DFT results

Calculations on an isolated sheet of ordered Zr$_{0.5}$Ti$_{0.5}$S$_2$ (space group P2/m) (number of layers: 2) with HSE06+D3 yield an average nearest-neighbor distance of 2.448 Å, a separation of the outermost nuclei along the surface normal of 8.856 Å and an average spacing between neighboring layers of 5.973 Å. With SevenNet-l3i5 (machine-learned potential), we obtain for Zr$_4$Ni$_4$LiAg intermetallic (space group P4/m) a V/N of 16.7 A^3/atom. With GGA-PBEsol, we obtain for Au$_5$Ag$_4$In$_2$ intermetallic (space group Pbam) a frequency of the lowest Γ-point optical mode (negative values denote imaginary frequencies) of 21.02 1/cm. With rVV10, we obtain for an isolated sheet of ordered PtS$_{0.5}$SeTe$_{0.5}$ (space group P2$_1$) (number of layers: 2) a computed direct band gap of 1.135 eV. Calculations on a neutral S vacancy in Ba3In2O4S2 (space group I4/mmm) (33-atom cell, from the pure elements) with SevenNet-l3i5 (machine-learned potential) yield a defect formation enthalpy ΔH$_f$ of 2.24 eV. Calculations on Mn replacing Cu ($\mathrm{Mn_{Cu}}$) in rhombohedral LaCuO$_3$ (substituted fraction x = 1/8) with HSE12 yield a net spin magnetic moment per cell of 4 μ_B and a max. atomic spin moment m$_s$ of 2.652 μ_B. With MS-PBEl, we obtain for Ti2MoCo (space group P4/mmm) a magnetization M of 0.09 μB per atom. Calculations on Pt$_2$Co$_3$Ni$_2$Al$_7$ intermetallic (space group P2/m) with BEEF-vdW (remark: doubtful) yield a V/N of 12.8 A^3/atom. With r2SCAN+SOC, we obtain for neutral Nb on the Zr site ($\mathrm{Nb_{Zr}}$) (site 1 of 2) in Zr$_4$NbN$_5$ (zirconium niobium nitride) (space group R$\bar{3}$m) (30-atom supercell, referenced to the pure elements) (remark: doubtful: it includes the strain energy of another functional's geometry) a defect formation enthalpy ΔH$_f$ of 1.35 eV. Calculations on CsRbCaCl$_4$ (cesium rubidium calcium chloride) (space group I4mm) with PET-MAD-S 1.6 (machine-learned potential) yield an elastic tensor component C$_{44}$ of 4.87 GPa, a Voigt-Reuss-Hill Poisson ratio ν$_{VRH}$ of 0.300, a longitudinal sound velocity v$_l$ (polycrystalline) of 3.383 km/s, a polycrystalline transverse sound velocity of 1.809 km/s and a Debye temperature (elastic) of 184.5 K. With HSE06, we obtain for a (001) slab of ZrRh$_8$Sb$_2$ (zirconium rhodium antimonide) (space group Immm) (18.2 Å thick film) a computed electronic band gap of 0.00 eV. Calculations on La$_4$Co$_3$NiO$_{10}$ (lanthanum cobalt nickel oxide) (space group P$\bar{1}$) with MACE-MPA-0 (machine-learned potential) yield a V/N of 13.5 A^3/atom. Calculations on Fe replacing In ($\mathrm{Fe_{In}}$) in rhombohedral indium sesquioxide (substituted fraction x = 1/16) with GGA-PBEsol yield a net spin magnetic moment per cell of 5 μ_B and a max. atomic spin moment m$_s$ of 3.859 μ_B. With N12, we obtain for Al replacing Ge ($\mathrm{Al_{Ge}}$) in HfGe (hafnium germanide) (space group Fm$\bar{3}$m) (substituted fraction x = 1/16) a ΔE$_{sub}$ of 1.55 eV. Calculations on AgBS$_2$ (space group C2/c) with r²SCAN yield an a-axis lattice constant of 7.570 Å, a lattice constant b of 9.081 Å, a lattice parameter c of 5.206 Å, a crystallographic density D$_x$ of 3.836 g/cc, an average nearest-neighbor distance of 2.048 Å and a β (conventional cell) of 117.8 deg. With r2SCAN+SOC, we obtain for Zr$_6$TiC$_7$ (zirconium titanium carbide) (space group R$\bar{3}$m) a density of states N(E) averaged over approximately E$_F$ ± 0.4 eV of 0.143 states/eV per atom. With r²SCAN, we obtain for Rh8InGaAl6 (space group I4/mmm) a V/N of 13.7 A^3/atom. With PET-OMAD-S (machine-learned potential), we obtain for Cl replacing S ($\mathrm{Cl_{S}}$) (site 2 of 3) in Ta$_2$PdS$_6$ (tantalum palladium sulfide) (space group C2/m) (substituted fraction x = 1/18) (remark: doubtful: it includes the strain energy of another functional's geometry) a ΔE$_{sub}$ of -0.20 eV. With r²SCAN, we obtain for NbZnGa intermetallic (space group P4/nmm) a density of states N(E) averaged over approximately E$_F$ ± 0.2 eV of 0.214 states/eV per atom. Calculations on RuPt$_2$Au intermetallic (space group R$\bar{3}$m) with SOGGA (remark: doubtful: it includes the strain energy of another functional's geometry) yield a formation energy from the elements of 0.07 eV/atom. Calculations on a (110) film of WRu3Al2 (about 8 Å thick ({110} on the underlying cubic axes), with Cu for the outermost Al) with HISS yield a workfunction of 4.87 eV. With GGA-PBEsol, we obtain for Ba$_2$Bi$_5$As (barium bismuth arsenide) (space group Cm) a V/N of 34.7 A^3/atom. Calculations on W replacing Ge ($\mathrm{W_{Ge}}$) (site 2 of 3) in triclinic CaGe$_2$O$_5$ (substituted fraction x = 1/12) with r²SCAN yield a ΔE$_{sub}$ of 0.08 eV. Calculations on the (110) surface of Sc4FeAl3 (space group P4/mmm) (6.8 Å film) with HSE06 yield a computed electronic band gap of 0.00 eV. Calculations on ordered Sn$_{0.5}$Ge$_{0.25}$Si$_{0.25}$ (space group I$\bar{4}$2d) with MS1 yield a computed direct band gap of 0.286 eV. Calculations on a (110) slab of ordered Hf$_{0.5}$Zr$_{0.5}$Si (space group P4/mmm) (13.3 Å thick film) with r²SCAN (remark: doubtful) yield a density of states N(E) averaged over approximately E$_F$ ± 0.2 eV of 0.280 states/eV per atom. With HSE12s+SOC, we obtain for an isolated sheet of titanium ditelluride (TiTe$_2$) (space group P6$_3$mc) (number of layers: 2) a computed electronic band gap of 0.00 eV. In experiments on bulk TiTe2 (P-3m1), the band gap is 0 eV (metallic, no gap). With r2SCAN+rVV10, we obtain for the (11-20) surface of MgSc2MnO6 (space group R-3) (5.3 Å film) a magnetization M of 0.30 μB per atom. With r2SCAN+SOC, we obtain for a (11$\bar{2}$0) slab of BaZn$_2$Al intermetallic (space group R$\bar{3}$m) (8.8 Å thick film) a computed electronic band gap of 0.00 eV. With PET-MAD-S 1.6 (machine-learned potential), we obtain for iridium monoboride (IrB) (space group Pnma) a V/N of 11.5 A^3/atom. Calculations on the (100) surface of HfRhPtIn (space group I-4m2) (8.4 Å film) with LDA yield a computed electronic band gap of 0.00 eV. Calculations on an isolated sheet of ordered In$_{0.5}$Ga$_{0.5}$S$_{0.5}$Te$_{0.5}$ (space group R3m) (1L) with HSE06+D3 yield a computed direct band gap of 2.353 eV and a harmonic average of the effective mass of holes over crystal directions of 0.206 mₑ.